Simulation summary

formula; symmetry; system; method; result; measured
B₄Ni₂Ta; Immm; external pressure of 4.5 GPa; DFT-LDA; computed band-gap energy 0.00 eV; -
Ba₂CaSb₂; P-3m1; using the Ba₂SrSb₂ cell parameters; HSE06+SOC; computed band-gap energy 0.68 eV; -
CaGeMg; P-62m; -; PET-OMat-S (machine-learned potential); cell volume per atom 23.4 Å^3/atom; -
SO3; P21/c; -; mBEEF; "threshold energy for strong absorption (10 per micrometer) 7.126 eV; optical reflectance for 589 nm light 6.580 %; refractive index n (λ = 589 nm) 1.690; Im(ñ) at 589 nm 0.000; refractive index n (λ = 193 nm) 2.013; Im(ñ) at 193 nm 0.001"; -
C₂MoW; P-6m2; using the NbMoC₂ cell parameters; DFT (r2SCAN); bulk modulus B 306 GPa; Mo0.5W0.5C (alloy, P-6m2): bulk modulus 399.9 GPa (in situ high-pressure XRD)
M'-LuO₄Ta; P2/c; -; PET-MAD-S 1.6+D3(BJ) (machine-learned potential); cell volume per atom 11.7 Å^3/atom; volume 11.92 Å³/atom (diffraction)
Ge₆S₃Se₂Te; Cm; ε_biax = -2.4% in the (001) plane; PET-OMAD-S (machine-learned potential); cell volume per atom 21.4 Å^3/atom; -
IrV; Pm-3m; -; DFT (r2SCAN); magnetic moment per atom 0.95 Bohr magnetons per atom; -